Mo7Cr in R-3m
functional: LDA
density of states within about 0.4 eV of the Fermi level: 0.761 states/eV per atom

Mg3AuAg2(110) in P4/mmm, 9.3 Å thick
functional: r²SCAN
surface energy: 0.89 J/m²

MgSnFeF6(100) in C2, 7.9 Å thick
functional: r2SCAN+rVV10
net moment: 0.44 μB per atom

La6RuNi4Al3Sn in P-6m2, neutral Ru on the Al site, vs. pure elements, 30 atoms/cell
functional: PET-OMat-S (machine-learned potential)
defect formation energy: 0.99 eV

MgCd2STe2 in P3m1, vanadium replacing Cd (next to 3 S and 1 Te), 1 of 8 replaced
functional: HSE06
remark: doubtful: it includes the strain energy of another functional's geometry
substitution energy: 0.18 eV

D022 TaPd3 in I4/mmm, Sc replacing Pd (site 1 of 2), 1 of 27 replaced
functional: r²SCAN
substitution energy: 0.73 eV

CaV4O8 in P1
functional: PBEsol
remark: doubtful: it relaxed to a cell whose proportions differ from the given one's by over 8%
density of states within about 0.4 eV of the Fermi level: 0.575 states/eV per atom
spin polarisation near the Fermi level: 74.92 %
largest spin moment on one atom: 1.327 μB

CeAgSi2 in Cmcm, (001) surface, 6.2 Å film
functional: PBEsol
mean distance to the nearest neighbour: 2.553 Å
distance between the film's outermost nuclei: 4.202 Å
shortest distance between two atoms: 2.326 Å

Ga5As4Sb in Cm, Pb substituting for Ga (site 2 of 5), 1 in 15
functional: r²SCAN
remark: doubtful
substitution energy: 1.52 eV

Sc6Sn2O in Fm-3m, neutral Sc vacancy, calculated in a cell of 36 atoms
functional: r2SCAN+SOC
density of states within about 0.4 eV of the Fermi level: 1.091 states/eV per atom

ordered KLi2Sb0.5As0.5 in Pmm2
functional: HSE06
volume: 25.4 Å³ per atom

wolframite-type GaTaO4(001) in P2/c, 7.4 Å thick
functional: LDA
remark: doubtful: it includes the strain energy of another functional's geometry
surface energy: 1.87 J/m²

LaPtI in P-3m1, 2D sheet, N = 2 layers
functional: HSE06+D3
mean distance to the nearest neighbour: 2.990 Å
height between the outermost atoms: 19.98 Å
mean spacing of the layers: 11.74 Å

LaYCd6 in P4/mmm
functional: SevenNet-0 (machine-learned potential)
elastic constant C44: 16.22 GPa
Poisson's ratio (Hill average): 0.409
longitudinal speed of sound in a polycrystal: 2.926 km/s
transverse speed of sound in a polycrystal: 1.145 km/s
elastic Debye temperature: 133.0 K

Ag2AuGaF6(010) in C2/m, 4.3 Å thick
functional: HSE06
mean distance to the nearest neighbour: 1.983 Å
distance between the film's outermost nuclei: 2.877 Å
shortest distance between two atoms: 1.888 Å

YSc2Pd4Zn in R-3m, La replacing Y, 1 of 4 replaced
functional: BEEF-vdW
density of states within about 0.4 eV of the Fermi level: 0.645 states/eV per atom

Cu3AsS4 in Pmn21, Bi substituting for As, 1 in 4
functional: HSE06
remark: doubtful: it includes the strain energy of another functional's geometry
substitution energy: 1.20 eV

Nb10Si6C in P-31m, neutral Si on the Nb site (site 1 of 3), calculated in a cell of 34 atoms
functional: rMS-RPBEl
density of states within about 0.4 eV of the Fermi level: 0.448 states/eV per atom

Y5SnSe4 in I4/m, Te replacing Se, 1 of 12 replaced
functional: r2SCAN+SOC
remark: doubtful: it includes the strain energy of another functional's geometry
substitution energy: 1.04 eV

Y2Zr2N3(001) in C2/m, 11.1 Å thick
functional: HSE06
calculated band gap: 0.00 eV

PtCu6 in I4/mmm
functional: PBEsol
density of states within about 0.4 eV of the Fermi level: 0.390 states/eV per atom

InAl2NAs2(010) in Cm, 5.6 Å thick
functional: MS-PBEl
calculated smallest direct gap: 0.931 eV

cubic Rb2PdI6
functional: rev-vdW-DF2
volume: 39.7 Å³ per atom
experimental value: volume = 38.87 Å³/atom (diffraction)

Pd3Bi2MnO8 in P-1, Pb replacing Bi, 1 of 4 replaced
functional: HSE06
remark: doubtful: it includes the strain energy of another functional's geometry
substitution energy: 0.33 eV

PtSbSe in P3m1, Ge replacing Sb, 1 of 9 replaced
functional: r²SCAN
substitution energy: 0.54 eV

KCd2Zn2As3 in R-3m
functional: HSE12
calculated smallest direct gap: 0.765 eV
hole mass (harmonic mean over directions): 0.138 m_e

Ru3PtNi3Ge4 in P3m1
functional: r²SCAN
lattice constant a: 4.011 Å
lattice constant c: 10.95 Å

Sr2In3Bi2(110) in C2/m, 9.5 Å thick
functional: HSE06
work function: 3.24 eV

MnFe2Si in Fm-3m, Cu substituting for Fe, 1 in 16
functional: PBEsol
density of states within about 0.4 eV of the Fermi level: 0.824 states/eV per atom
spin polarisation near the Fermi level: 71.70 %
net spin moment of the cell: 23.08 μB
largest spin moment on one atom: 2.469 μB

HfTiNiSi2 in I-4m2, Zr substituting for Hf, 1 in 5
functional: vdW-DF2
substitution energy: -0.39 eV

Ca3TaN3 in Cmcm, neutral interstitial Ar atom, vs. pure elements, 28 atoms/cell
functional: LDA
remark: doubtful: it includes the strain energy of another functional's geometry
defect formation energy: 3.58 eV

NaAg3ZrSe2S2 in Cmm2
functional: BLYP
calculated band gap: 1.15 eV